Q: What does DFT-HSE06 give for lithium niobite (space group #160)?
A: The theoretical minimum direct band gap is 2.45 eV and the theoretical fundamental gap including spin–orbit effects is 2.39 eV.

Task: estimate the DFT-HSE06 result for Rb$_3$Ag$_2$F$_9$ (space group #164).
Answer: theoretical minimum direct band gap 2.85 eV

Experiment gives CdGeAs2 (I-42d) a band gap of 0.54 eV (298 K) and a band gap of 0.57 eV.
Task: estimate the GW (G0W0 from HSE06) result for chalcopyrite CdGeAs2 (space group I-42d).
Answer: theoretical minimum direct band gap 0.62 eV, Z(VBM) 0.76, quasiparticle renormalization factor Z at the CBM 0.77, theoretical fundamental gap including spin–orbit effects 0.58 eV and theoretical direct gap E$_g$,dir with spin-orbit coupling included 0.58 eV

Task: estimate the DFT-HSE06 result for K$_2$Li$_3$FeO$_4$ (space group #14).
Answer: theoretical minimum direct band gap 4.61 eV

Task: estimate the r2SCAN+U result for Na2CuMnO4 (space group P2/m).
Answer: theoretical minimum direct band gap 0.59 eV

Q: What does DFT-HSE06 give for Rb3SF (space group P4/mbm)?
A: The theoretical minimum direct band gap is 3.24 eV and the theoretical fundamental gap including spin–orbit effects is 3.22 eV.

Q: What does DFT-HSE06 give for Rb3RuO5 (space group P3121)?
A: The theoretical minimum direct band gap is 1.68 eV.

Experiment gives InGa3N4 (alloy, P63mc) a band gap of 2.55 eV (film, 105 nm, 295 K, optical transmission).
Q: What does DFT-HSE06 give for InGa3N4 (space group P-43m)?
A: The theoretical minimum direct band gap is 2.14 eV and the theoretical fundamental gap including spin–orbit effects is 2.13 eV.